Pb$_{7}$Bi$_{4}$Se$_{13}$ (space group C2/m, monoclinic) | HSE06 | calculated minimum direct band gap 1.04 eV | calculated E$_{g}$ (with SOC) 0.41 eV [experiment: band gap 0.29 eV (monoclinic), optical gap 0.23 eV (at an unstated temperature, by diffuse reflectance)]
kesterite Cu$_{2}$ZnSiTe$_{4}$ | HSE06 | calculated minimum direct band gap 1.47 eV | calculated E$_{g}$ (with SOC) 1.04 eV [experiment: Cu2ZnSiTe4 (stannite, I-42m): band gap 1.47 eV (300 K, direct); Cu2ZnSiTe4 (tetragonal, I-42m): band gap 1.47 eV]
VTe$_{2}$I$_{2}$ (space group C2/m, monoclinic) | HSE06 | calculated minimum direct band gap 1.35 eV
RbTlS4 (space group P1) | HSE06 | calculated minimum direct band gap 2.59 eV | calculated E$_{g}$ (with SOC) 2.27 eV
mercury(II) cyanamide (space group P2$_{1}$/c, monoclinic) | HSE06 | calculated minimum direct band gap 3.44 eV | calculated E$_{g}$ (with SOC) 3.21 eV
Na$_{2}$GeSe$_{3}$ (space group P2$_{1}$/c, monoclinic) | HSE06 | calculated minimum direct band gap 2.66 eV | calculated E$_{g}$ (with SOC) 2.61 eV | calculated density 3.59 g/cm³ | E$_{compound}$ − E$_{competing}$ phases -6 meV per atom [experiment: band gap 2.6 eV (absorption edge in optical transmission); Na2GeSe3 (monoclinic, second modification): density 3.76 g/cm³ (experimental density)]
Cu$_{2}$Al$_{2}$Se$_{3}$S (space group C2, monoclinic) | HSE06 | calculated minimum direct band gap 2.47 eV | calculated E$_{g}$ (with SOC) 2.44 eV
SrCd3O4 (space group Cmmm) | HSE06 | calculated minimum direct band gap 1.43 eV | calculated E$_{g}$ (with SOC) 1.42 eV
Sr2YSbO6 (space group P21/c) | HSE06 | calculated minimum direct band gap 5.85 eV
Y$_{4}$C$_{7}$ (space group P2$_{1}$/c, monoclinic) | HSE06 | calculated minimum direct band gap 1.23 eV
KSn$_{2}$Se$_{4}$ (space group Cm, monoclinic) | r2SCAN+rVV10 | calculated minimum direct band gap 1.78 eV
Pb15VS48 (space group P1) | HSE06 | calculated minimum direct band gap 0.71 eV
TaVI6 (space group R3) | HSE06 | calculated minimum direct band gap 1.17 eV | calculated E$_{g}$ (with SOC) 1.05 eV
Zn$_{2}$BeO$_{3}$ (space group Cmc2$_{1}$, orthorhombic) | HSE06 | calculated minimum direct band gap 3.97 eV
chalcopyrite zinc germanium arsenide (space group I$\bar{4}$2d, tetragonal) | HSE06+D3 | calculated minimum direct band gap 1.27 eV | calculated E$_{g}$ (with SOC) 1.18 eV | calculated density 5.47 g/cm³ | E$_{compound}$ − E$_{competing}$ phases -61 meV per atom [experiment: band gap 1.15 eV (chalcopyrite, 300 K), band gap 1.15 eV (chalcopyrite, at Γ), density 5.32 g/cm³ (chalcopyrite)]
Rb2Te5 (space group C2/m) | HSE06+D3 | calculated minimum direct band gap 0.89 eV | calculated E$_{g}$ (with SOC) 0.62 eV | calculated density 5.28 g/cm³ | E$_{compound}$ − E$_{competing}$ phases -9 meV per atom
Ag$_{2}$Al$_{2}$SeS$_{3}$ (space group C2, monoclinic) | HSE06 | calculated minimum direct band gap 2.90 eV | calculated E$_{g}$ (with SOC) 2.88 eV | calculated density 4.16 g/cm³ | E$_{compound}$ − E$_{competing}$ phases 4 meV per atom
GaV$_{3}$O$_{8}$ (space group Cm, monoclinic) | HSE06 | calculated minimum direct band gap 2.24 eV | calculated density 4.28 g/cm³ | E$_{compound}$ − E$_{competing}$ phases 30 meV per atom
Sr3Al3NbSi2O14 (space group P321) | HSE06 | calculated minimum direct band gap 5.76 eV | calculated E$_{g}$ (with SOC) 5.72 eV | calculated density 4.05 g/cm³ | E$_{compound}$ − E$_{competing}$ phases -4 meV per atom
In$_{2}$S$_{5}$ (space group C2/m, monoclinic) | HSE06 | calculated minimum direct band gap 2.04 eV | calculated E$_{g}$ (with SOC) 1.79 eV
post-titanite CaGe$_{2}$O$_{5}$ | HSE06 | calculated minimum direct band gap 4.88 eV
copper magnesium tin selenide (space group I$\bar{4}$2m, tetragonal) | HSE06 | calculated minimum direct band gap 1.04 eV | calculated density 5.01 g/cm³ [experiment: density 5.188 g/cm³ (tetragonal, polycrystal, directly measured)]
LaAsO4 (space group I41/a) | HSE06 | calculated minimum direct band gap 6.26 eV | calculated E$_{g}$ (with SOC) 6.25 eV
PbMg$_{8}$Hg$_{3}$S$_{12}$ (space group P1, triclinic) | r2SCANh | calculated minimum direct band gap 2.51 eV | calculated E$_{g}$ (with SOC) 2.18 eV | calculated density 3.98 g/cm³ | E$_{compound}$ − E$_{competing}$ phases 62 meV per atom
Al$_{2}$Te$_{4}$O$_{11}$ (space group P1, triclinic) | HSE06 | calculated minimum direct band gap 4.32 eV
ZrOTe (space group P4/nmm, tetragonal) | HSE06 | calculated minimum direct band gap 1.57 eV
LiErO$_{2}$ (space group P2$_{1}$/c, monoclinic) | HSE06 (remark: 4f levels left out) | calculated minimum direct band gap 5.80 eV
YCu$_{3}$Te$_{3}$ (space group R$\bar{3}$, rhombohedral) | HSE06 | calculated minimum direct band gap 1.77 eV [experiment: YCu3Te3 (trigonal, P-3): band gap 0.72 eV (thermal gap from conductivity)]
RbAuS$_{3}$ (space group C2/c, monoclinic) | HSE06 | calculated minimum direct band gap 3.00 eV | calculated E$_{g}$ (with SOC) 2.85 eV
calcium thiogallate (space group Cccm, orthorhombic) | HSE06 | calculated minimum direct band gap 3.92 eV | calculated E$_{g}$ (with SOC) 3.74 eV [experiment: CaGa2S4 (orthorhombic, Fddd): band gap 4.2 eV]
orthorhombic perovskite lanthanum indate | HSE06 | calculated minimum direct band gap 4.39 eV
magnesium hexafluorostannate (space group R$\bar{3}$, rhombohedral) | HSE06 | calculated minimum direct band gap 7.79 eV